Simulation summary

## TaHfN (space group C2/m, monoclinic)
r2SCAN results
DOS at the Fermi level (SOC included): 0.18 per eV per atom
cohesive energy with SOC: 7.32 eV atom⁻¹

## ScGeTe3 (space group P21/m, monoclinic)
r²SCAN+rVV10 results
C44: 2.3 GPa
C55: 10.1 GPa
C66: 18.0 GPa
C15: 0.4 GPa
C25: 2.0 GPa
C35: 3.0 GPa

## PuCaNa2O4 (space group P2/m, monoclinic)
r2SCAN results
conduction-band density-of-states effective mass: 9.2 m_0
effective conduction band density of states (300 K): 7e+20 per cm³
E(next same-spin CB) − E(lowest CB): 0.00 eV
effective mass of holes: 26 m_0
DOS effective mass m*_DOS (holes): 16 m_0
effective density of states at the valence band edge at 300 K: 1.5e+21 per cm³

## RbH3Cl4 (space group R-3c, rhombohedral)
r²SCAN with spin–orbit coupling results
r2SCAN band gap with spin-orbit coupling: 6.33 eV

## Cr2MnRb3Cl9 (space group P-3m1, trigonal)
r²SCAN+U+rVV10 results
calculated width of the forbidden gap in the insulating spin sub-band: 4.99 eV

## CuFeLa3 (space group C2/m, monoclinic)
r2SCAN results
worst-axis resistivity scaling figure of merit ρ0 × λ: 35.1 ×10⁻¹⁶ Ω m²
spin polarization of the current: 3 %

## CuInZrS3 (space group Cmcm)
r2SCAN results
absolute value of the nuclear quadrupole coupling constant of indium: 36.7 MHz
highest nuclear quadrupole resonance frequency of indium: 5.91 MHz
Zr-site Vzz: 2.89 ×10²¹ V/m²
zirconium electric field gradient (EFG) asymmetry parameter: 0.31
absolute value of the nuclear quadrupole coupling constant of zirconium: 12.3 MHz
highest nuclear quadrupole resonance frequency of zirconium: 3.62 MHz

## AlCo3La3 (space group Cmcm, orthorhombic)
r2SCAN results
largest sphere-integrated spin magnetisation: 1.51 Bohr magnetons
energy by which the best altermagnetic configuration is favored over the best non-altermagnetic one: -107 meV per magnetic atom

## ZnIr3 (space group Imm2, orthorhombic)
r2SCAN results
orbital-resolved DOS at EF for Ir 5d (eV⁻¹ per Ir atom): 0.51
orbital-resolved DOS at EF for Zn 3d (eV⁻¹ per Zn atom): 0.009

## WNb4Ta3 (space group P4/mmm, tetragonal)
r2SCAN results
optical absorption per unit volume of a small spherical particle in water between 400 and 700 nm: 14 μm²/μm³
optical absorption per unit volume of a small spherical particle in water between 700 and 1350 nm: 5.3 μm²/μm³

## CrCuK2S4 (space group Fddd, orthorhombic)
r²SCAN+rVV10 results
S-site Vzz: -5.29 ×10²¹ V/m²
sulfur electric field gradient (EFG) asymmetry parameter: 0.22
absolute value of the nuclear quadrupole coupling constant of sulfur: 8.87 MHz
highest nuclear quadrupole resonance frequency of sulfur: 4.47 MHz

## Li3AuGa2 (space group I41/amd)
r2SCAN results
optical absorption per unit volume of a small spherical particle in water between 400 and 700 nm: 36 μm²/μm³
optical absorption per unit volume of a small spherical particle in water between 700 and 1350 nm: 2.9 μm²/μm³

## C8H5NO8U (space group C2/c, monoclinic)
r²SCAN+rVV10 results
C44: 9.8 GPa
C55: 21.1 GPa
C66: 10.7 GPa
C15: 19.1 GPa
C25: 14.9 GPa
C35: 17.3 GPa

## Sr2BiSbS5 (space group Cmc21), 121Sb Mössbauer spectrum
r²SCAN+rVV10 results
Sb isomer shift relative to InSb: -7.48 mm/s
antimony nuclear quadrupole coupling e²Qq: 2.93 mm/s
Sb-site Vzz: -6.69 ×10²¹ V/m²
antimony electric field gradient (EFG) asymmetry parameter: 0.85

## PtY8Te4S3 (space group R-3m, rhombohedral)
r²SCAN+rVV10 results
average Y Bader charge: 1.71 e
average Pt Bader charge: -2.67 e
average Te Bader charge: -1.44 e
average S Bader charge: -1.74 e

## CuSn (space group Cmcm)
r2SCAN results
NN Cu–Cu separation: 2.49 angstrom
minimum copper–tin bond distance d_min: 2.66 angstrom

## CdAg2SiS4 (space group Pmn21, orthorhombic)
HSE06 results
calculated minimum direct band gap: 2.20 eV
calculated energy gap including spin-orbit interaction: 2.19 eV
experimental value: band gap 2.56 eV (powder, diffuse reflectance)

## Nb2SeS3 (space group R-3m)
r²SCAN+rVV10 results
spectral position of the reflectivity minimum: 440 nm
minimum reflectance of the dip: 19 %

## Zr6In2N (space group Fm-3m)
r2SCAN results
spectral position of the reflectivity minimum: 670 nm
minimum reflectance of the dip: 42 %

## NaLi2C2O6 (space group P-1, triclinic)
r2SCAN results
ΔEf: -1.73 eV atom⁻¹

## SiH2S (space group Pmmn, orthorhombic)
r²SCAN+rVV10 shifted to the HSE06 gap results
n (E ∥ a, λ = 589 nm): 2.09
index of refraction for b-polarized light (589 nm): 1.76
RI at 589 nm (along c): 1.93

## RhGaCa2O5 (space group Cmc21, orthorhombic)
HSE06 results
calculated energy gap: 3.32 eV

## Cs2KRhF6 (space group Fm-3m)
r²SCAN shifted to the HSE06 gap results
absorption threshold for vertical transitions at α = 10 μm⁻¹: 8.00 eV
optical absorption coefficient for vertical transitions at a wavelength of 589 nm: 0.00 per μm
ideal solar cell efficiency η (thickness L = 0.5 μm, direct absorption): 0.0 %

## Y2PrCs3Se6 (space group C2/m, monoclinic)
r²SCAN+rVV10 results
effective mass of electrons: 0.49 m_0